We ran r2SCAN meta-GGA on Sc3Zr2TiCo6 (space group Cmmm) (-1.2% biaxial strain in the (001) plane) (remark: doubtful; without LO-TO splitting) and found that its ω_max(Γ) is 287 cm⁻¹.
We ran r2SCAN meta-GGA on LaCr2Si2C (space group P4/mmm) (remark: without LO-TO splitting) and found that its ω_max(Γ) is 501 cm⁻¹.
When tetragonal Ga2GeTe (space group I-42d, tetragonal) (+1% equibiaxial strain in (001)) is calculated with r2SCAN meta-GGA (remark: without LO-TO splitting), the ω_max(Γ) is 287 cm⁻¹.
When tetragonal InAl2BN4 (space group P-42m, tetragonal) (at 10 GPa) is calculated with r2SCAN meta-GGA (remark: without LO-TO splitting), the ω_max(Γ) is 795 cm⁻¹.
When In2Al3P4As (space group R3m) is calculated with DFT (PBEsol) (remark: without LO-TO splitting), the ω_max(Γ) is 435 cm⁻¹.
When orthorhombic BSeF (space group Amm2, orthorhombic) is calculated with r2SCAN+D3(BJ) (remark: without LO-TO splitting), the ω_max(Γ) is 1339 cm⁻¹.
When Mg2Zn2Se3Te (space group Cm) is calculated with PET-OMAD-S (machine-learned potential) (remark: without LO-TO splitting), the ω_max(Γ) is 275 cm⁻¹.
When D019 Ti3Ga (space group P63/mmc) is calculated with DFT (PBEsol) (remark: without LO-TO splitting), the ω_max(Γ) is 288 cm⁻¹.
When rhombohedral Rb4SeTe (space group R-3m, rhombohedral) is calculated with DFT (PBEsol) (remark: without LO-TO splitting), the ω_max(Γ) is 103 cm⁻¹.
We ran DFT (PBEsol) on tetragonal SrPtGe2Si (space group I4mm, tetragonal) (remark: without LO-TO splitting) and found that its ω_max(Γ) is 345 cm⁻¹.
When MnPt7 (space group Fm-3m) is calculated with HSE06 hybrid DFT (remark: not the ground state; without LO-TO splitting), the ω_max(Γ) is 211 cm⁻¹.
We ran DFT (PBEsol) on V2Sn (space group I4/mmm) (remark: without LO-TO splitting) and found that its ω_max(Γ) is 276 cm⁻¹.
We ran DFT (PBEsol) on rhombohedral NaRhTe2 (space group R-3m, rhombohedral) (remark: without LO-TO splitting) and found that its ω_max(Γ) is 207 cm⁻¹.
We ran r2SCAN meta-GGA on monoclinic Hf2ZrS6 (space group Cm, monoclinic) (-1% [100] uniaxial strain) (remark: without LO-TO splitting) and found that its ω_max(Γ) is 410 cm⁻¹.
We ran DFT (PBEsol) on vacancy-ordered double perovskite cesium chloroplatinate (at 2 GPa) (remark: without LO-TO splitting) and found that its ω_max(Γ) is 340 cm⁻¹. In the lab, Cs2PtCl6 (Fm-3m) at ambient pressure shows a highest zone-centre phonon of 335 cm⁻¹ (powder, Raman).
When hexagonal Zr2N2Se (space group P63/mmc, hexagonal) (-0.5% equibiaxial strain in (0001)) is calculated with r2SCAN meta-GGA (remark: without LO-TO splitting), the ω_max(Γ) is 643 cm⁻¹.
When tetragonal In4AlN5 (space group I-4m2, tetragonal) is calculated with DFT (PBEsol) (remark: without LO-TO splitting), the ω_max(Γ) is 636 cm⁻¹.
When L12 TiNi3 is calculated with HSE06 hybrid DFT (remark: without LO-TO splitting), the ω_max(Γ) is 275 cm⁻¹.
We ran PET-OMat-S (machine-learned potential) on trigonal AgNi2InSb (space group P3m1, trigonal) (remark: without LO-TO splitting) and found that its ω_max(Γ) is 220 cm⁻¹.
When LaZr2Ir2 (space group I4/mmm) (at 3 GPa) is calculated with DFT (PBEsol) (remark: without LO-TO splitting), the ω_max(Γ) is 239 cm⁻¹.
We ran r2SCAN meta-GGA on Ag2CaGeCl6 (space group R3) (remark: without LO-TO splitting) and found that its ω_max(Γ) is 240 cm⁻¹.
We ran Stillinger-Weber (force field) on rhombohedral Cd6S5Se (space group R3m, rhombohedral) (remark: without LO-TO splitting) and found that its ω_max(Γ) is 379 cm⁻¹.
We ran PET-OMat-S (machine-learned potential) on tetragonal HfZr2MoN4 (space group I4/mmm, tetragonal) (remark: without LO-TO splitting) and found that its ω_max(Γ) is 537 cm⁻¹.
When monoclinic YCuTe2 (space group P2/m, monoclinic) is calculated with r2SCAN meta-GGA (remark: without LO-TO splitting), the ω_max(Γ) is 182 cm⁻¹.